tetragonal Ce-Rh-Hg-In compound CeRhHg₂In₃ (P4̄m2) was studied in DFT (LDA), where its magnetic moment equals 0.1 μB per atom.
Within DFT (PBE), orthorhombic tantalum vanadium iron carbide Ta₆V₃Fe₃C₂ (Imm2) is found to have a magnetic moment of 0.2 μB per atom.
cubic praseodymium indium oxide Pr₃InO (Pm3̄m) was studied in HSEsol, where its magnetic moment equals 1.3 μB per atom.
orthorhombic Fe-Co-Au compound FeCoAu (Pmm2) was studied in DFT (PBEsol), where its magnetic moment equals 1.5 μB per atom.
Within DFT (LDA), monoclinic MnSb₂Se₄ (C2/m) (ferromagnetically ordered) is found to have a magnetic moment of 0.7 μB per atom.
rhombohedral nickel tin bromide NiSnBr₆ (R3) was studied in LDA (VWN), where its magnetic moment equals 0.2 μB per atom.
Tl2Cr3TaO8 (R-3m) was studied in PBE+U, where its magnetic moment equals 0.0 μB per atom.
monoclinic potassium titanium vanadium oxide K₆TiVO₇ (Pc) was studied in DFT (r2SCAN), where its magnetic moment equals 0.1 μB per atom.
tetragonal strontium calcium vanadium oxide SrCaVO₄ (I4mm) (shear strain of +4.5% between the [110] and [001] directions) was studied in DFT (PBEsol), where its magnetic moment equals 0.1 μB per atom.
Within DFT (LDA), tetragonal Co-Ni-Al compound CoNi₂Al₃ (P4/mmm) is found to have a magnetic moment of 0.0 μB per atom.
Within PBE+U, rhombohedral strontium lutetium iron oxide Sr₃LuFeO₆ (R3̄c) is found to have a magnetic moment of 0.0 μB per atom.
Within LDA (VWN), cubic lead ruthenium oxide PbRuO₃ (Pm3̄m) (at 10 GPa) is found to have a magnetic moment of 0.2 μB per atom.
Within DFT (PBEsol), rhombohedral lithium nickel silver oxide Li₃Ni₃AgO₈ (R3̄m) (ε_biax = +3% in the (0001) plane) is found to have a magnetic moment of 0.2 μB per atom.
rhombohedral Ni-Fe compound NiFe (R3̄m) was studied in revPBE, where its magnetic moment equals 1.7 μB per atom. Experiment gives Fe0.5Ni0.5 (alloy, Fm-3m) a saturation moment per atom of 1.69 μB (experimental value quoted from Swartzendruber et al.).
monoclinic copper chromium oxide CuCr₂O₃ (C2/m) was studied in DFT (LDA), where its magnetic moment equals 0.2 μB per atom.
tetragonal Cu₂FeGeTe₄ (I4̄2m) (at 4 GPa) was studied in DFT (PBEsol), where its magnetic moment equals 0.4 μB per atom.
monoclinic H₄MnO₂Br₂ (C2/m) (under uniaxial strain of +3% in the [010] direction) was studied in hybrid DFT (HSE06) (remark: not the ground state), where its magnetic moment equals 0.6 μB per atom.
trigonal nickel metaphosphate (NiP₂O₆) (P3̄1m) was studied in DFT (PBEsol) (remark: not the ground state), where its magnetic moment equals 0.2 μB per atom.
Within DFT (PBE), AgCo (Pmmn) (on the lattice of AgAl) is found to have a magnetic moment of 0.9 μB per atom.
rhombohedral lanthanum ruthenium iron oxide LaRu₂FeO₆ (R3) was studied in DFT (PBEsol), where its magnetic moment equals 0.3 μB per atom.
Within SCAN, TaCoMo (P3m1) is found to have a magnetic moment of 0.7 μB per atom.
W2MnO6 (P1) was studied in PBE+U, where its magnetic moment equals 0.8 μB per atom.
MnSnS2 (C2/m) was studied in DFT (PBE), where its magnetic moment equals 0.0 μB per atom.
Within DFT (PBE), monoclinic Mn-Fe compound MnFe₇ (P2/m) (+3% equibiaxial strain in (001), other strain components zero) is found to have a magnetic moment of 2.1 μB per atom.
Within DFT (r2SCAN), Pb2CrSe2Te (P3m1) is found to have a magnetic moment of 0.6 μB per atom.
LuMnNi4In2 (R-3m) (-0.8% biaxial strain in the (0001) plane) was studied in DFT (PBE), where its magnetic moment equals 0.5 μB per atom.
Ba3ScNiO6 (R-3c) was studied in PBE+U, where its magnetic moment equals 0.1 μB per atom.
Within revTPSS, tetragonal vanadium molybdenum nitride VMoN₂ (P4/mmm) (at 6 GPa) (remark: doubtful) is found to have a magnetic moment of 0.1 μB per atom.
TiNbO4 (I-4m2) was studied in SCAN, where its magnetic moment equals 0.1 μB per atom.
Within DFT (PBEsol), B2 TiAu (Pm-3m) is found to have a magnetic moment of 0.4 μB per atom.
WReTe4 (P-6m2) (at 0.5 GPa) was studied in DFT (PBEsol), where its magnetic moment equals 0.1 μB per atom.
Within DFT (PBEsol), rhombohedral Co-Pd compound CoPd (R3̄m) is found to have a magnetic moment of 1.1 μB per atom. As measured, CoPd (alloy, Fm-3m) has a saturation moment per atom of 1.165 μB (magnetic induction).